Simulation summary

When the (100) surface of AuNi2Hf2 [P4/mbm] (6.9 Å thin film) is calculated with MS-PBEl (remark: doubtful: it includes the strain energy of another functional's geometry), the surface energy σ is 2.16 J/m2. When CrGeO4 [I4_1md] is calculated with HSEsol, the net spin moment is 0.33 μB per atom. We ran PBEsol on Pd6Au5In [Immm] and found that its frequency of the lowest Γ-point optical mode (negative values denote imaginary frequencies) is 65.21 cm-1. When the (110) surface of Mo4W2Nb [Fmmm] (6.4 Å thin film) is calculated with HSE06 (remark: doubtful: it includes the strain energy of another functional's geometry), the surface energy σ is 3.59 J/m2. When the (11-20) surface of Al2Ga2NP3 [P3m1] (7.3 Å thin film) is calculated with HSE12, the calculated direct gap E_g,dir is 2.791 eV. When As(S) in a sheet of TaS2 (1 in every 24 substituted) is calculated with HSE06 (remark: doubtful: the cells may differ in a second way, such as a distortion that only some of them made, so their differences needn't come from the stated change), the DOS near E_F (about ±0.4 eV) is 0.234 states/eV per atom. When Sn(Al) in AlCuSTe [I2_12_12_1] (1 in every 8 substituted) is calculated with HSE06 (remark: doubtful: it includes the strain energy of another functional's geometry), the substitutional energy is 2.37 eV. We ran HSE06 on Pd substituting for P (site 4 of 4) in beta-ZnP2 [P21/c] (3.12% Pd) and found that its calculated widest DOS gap near the Fermi level E_F is 0.816 eV. Experiment gives undoped ZnP2 (beta, monoclinic, P21/c) a band gap of 1.6 eV (exciton optical spectroscopy). When V(S)⁰ (next to 4 In) in GaIn5S8 [I-4] (28-atom supercell, referenced to the pure elements) is calculated with PET-MAD-S 1.6 (machine-learned potential), the defect formation energy is 1.16 eV. We ran PBEsol on Li2RbF3 [Immm] and found that its frequency of the lowest Γ-point optical mode (negative values denote imaginary frequencies) is 96.10 cm-1. When Co(Pt)⁰ in PtCoFe2B2 [Fmm2] (36-atom simulation cell) is calculated with PBEsol, the mean outward relaxation of the nearest neighbours around the defect is -0.069 Å and the largest host-atom relaxation distance is 0.132 Å. When the (11-20) surface of NiPt2Co [R-3m] (5.3 Å thin film) is calculated with r²SCAN, the work function Φ is 4.84 eV. We ran LDA on the (10-11) surface of ZrTa2Ir2Ga2 [R-3m] (7.4 Å film) (remark: doubtful: it includes the strain energy of another functional's geometry) and found that its surface energy σ is 2.60 J/m2. We ran PBEsol on Hf(Gd) in zircon VGdO4 (1 in every 6 substituted) and found that its unit-cell edge length a is 7.111 Å, its unit cell dimension c is 6.256 Å, its ⟨d⟩ from the doped site to its 8 NNs is 2.236 Å and its relative change in mean atomic volume is -2.683 %. When a (10-10) film of FePt2 (about 15 Å thick) is calculated with PBEsol, the DOS near E_F (about ±0.2 eV) is 0.783 states/eV per atom, the spin polarization around the Fermi energy is -42.55 % and the largest single-site spin moment (m_max) is 3.292 Bohr magnetons. We ran HSE06 on Cd2MgS3 [Cc] and found that its calculated electronic band gap is 2.84 eV. We ran Stillinger-Weber (force field) on Hg4SeS3 [Cm] and found that its K_0 is 64 GPa. When Au(Cu)⁰ in Cu2Au5Mn [Pbam] (32-atom supercell, referenced to the pure elements) is calculated with PBEsol, the defect formation energy is 0.12 eV. We ran vdW-DF3-opt2 on Cd4S2TeSe [I-4] and found that its calculated electronic band gap is 0.53 eV. When Sr8ZnAg [Cmmm] is calculated with PET-OMat-S (machine-learned potential), the isotropic shear modulus μ (Hill approximation) is 8.22 GPa, the Hill-averaged Young's modulus is 20.69 GPa, the highest phonon frequency at q = 0 for the cell used in the calculation is 109.0 cm-1, the E_mix (ref. Sr4Zn and Sr4Ag, both I4/mmm) is 6.679 meV/atom, the isotropic Poisson ratio (VRH) is 0.258 and the longitudinal wave velocity of the polycrystalline aggregate is 2.782 km s⁻¹. When Pt3Co4 [I4/mmm] is calculated with r²SCAN, the DOS near E_F (about ±0.2 eV) is 0.787 states/eV per atom, the spin polarization around the Fermi energy is -61.39 % and the largest single-site spin moment (m_max) is 2.076 Bohr magnetons. When a neutral N interstitial in HfN [P63/mmc] (36-atom cell) is calculated with PBEsol, the DOS near E_F (about ±0.4 eV) is 0.223 states/eV per atom. When the (110) surface of B-Ta2O5 [C2/c] (9.1 Å film) is calculated with PBEsol, the E_vac − E_CBM is 3.63 eV. Experiment gives Ta2O5 (phase not stated) an electron affinity of 3.3 eV. When SnAu3Ag [C2/c] is calculated with optB88-vdW, the DOS near E_F (about ±0.2 eV) is 0.274 states/eV per atom. When the (11-20) surface of SnAuNiSb [P3m1] (10.3 Å thin film) is calculated with optB86b-vdW, the work function Φ is 4.69 eV. We ran PBEsol on TiLiNaF6 [P312] and found that its transverse acoustic velocity v_T in polycrystalline form is 3.019 km s⁻¹ and its θ_D from the mean sound velocity is 443.3 K. We ran SCAN+rVV10 on the (110) surface of Nb5S2 [I4/mmm] (4.7 Å thin film) and found that its DOS near E_F (about ±0.2 eV) is 0.993 states/eV per atom. When Bi3Zn3MgK [R3m] is calculated with r²SCAN, the mass density is 6.277 g cm⁻³, the mean nearest-neighbor separation is 2.870 Å, the unit-cell edge length a is 4.610 Å, the unit cell dimension c is 38.23 Å, the mean separation ⟨d⟩ between magnesium and its 4 closest neighbors is 2.911 Å and the mean separation ⟨d⟩ between zinc and its 4 closest neighbors is 2.865 Å. We ran r²SCAN on the (010) surface of GaTi2Si3 [Amm2] (7.1 Å thin film) and found that its surface energy σ is 2.15 J/m2. When HgBa2AsP [Cmc2_1] is calculated with MACE-MPA-0 (machine-learned potential), the K_0 is 35 GPa. We ran r²SCAN on CdAl5Co6Si3 [P31m] (middle dopant–dopant configuration) and found that its DOS near E_F (about ±0.4 eV) is 0.602 states/eV per atom. When a neutral Ge interstitial in BaMg4Ge3 [P4/mmm] (32-atom cell, from the pure elements) is calculated with PBEsol, the defect formation energy is 0.89 eV.